Computed values

Within DFT-HSE06, C₂SiV (No. 160) is found to have a calculated band gap of 0.0 eV.
Within DFT-HSE06, half-Heusler IrSbZr is found to have a calculated band gap of 2.1 eV. As measured, it has an optical gap of 1.9 eV (diffuse reflectance).
AlB₂N₃ (No. 156) was studied in DD-RSH-CAM, where its calculated band gap equals 5.3 eV.
Within HSE06+D3(BJ), HfSe₆SnZr (No. 149) is found to have a calculated band gap of 0.3 eV.